HfZr5N5 in C2/m by r²SCAN -> V/N 13 Å³ per atom
CsZnPO4 (cesium zinc orthophosphate) in Pna2_1, No. 33 by r2SCAN+rVV10 -> V/N 16 Å³ per atom; vs measured: volume = 16.83 Å³/atom (diffraction)
CaZr4Se8 in R-3m, No. 166 by r²SCAN -> V/N 27 Å³ per atom
orthorhombic lanthanum scandium oxide in Pnma, No. 62 by PBE0 -> V/N 13 Å³ per atom; vs measured: volume = 13.31 Å³/atom (diffraction)
Y2GaSn in P2_1/m, No. 11 by PBEsol -> V/N 25 Å³ per atom
Ag2Ga2TeSe3 in C2 by r²SCAN -> V/N 26 Å³ per atom
Cu2SnSeS2 in Imm2, No. 44 by PBEsol -> V/N 21 Å³ per atom
SrLaMnNbO6 in Pc, No. 7 by HSE06 -> V/N 13 Å³ per atom
MgHf4N5 in C2/m, No. 12 by r²SCAN -> V/N 11 Å³ per atom
NaLi2Sb in Fm-3m, No. 225 by r2SCAN+rVV10 -> V/N 19 Å³ per atom
Ca4Ag3In in R-3m by LDA -> V/N 24 Å³ per atom
PbMg7Ge8O24 in R3, no spin by r2SCAN+U -> V/N 10 Å³ per atom
BaMg2Ge2 in I4/mmm, No. 139 by r²SCAN -> V/N 25 Å³ per atom; vs measured: volume = 24.71 Å³/atom (diffraction)
Bi4SnTe7 in P-3m1, No. 164 by r2SCAN+rVV10 -> V/N 34 Å³ per atom
Ba7Sr8YO2(O2)15 in P1, No. 1 by r²SCAN -> V/N 16 Å³ per atom
RbPbCl3 (rubidium lead trichloride) in Pnma, No. 62 by r2SCAN+rVV10 -> V/N 30 Å³ per atom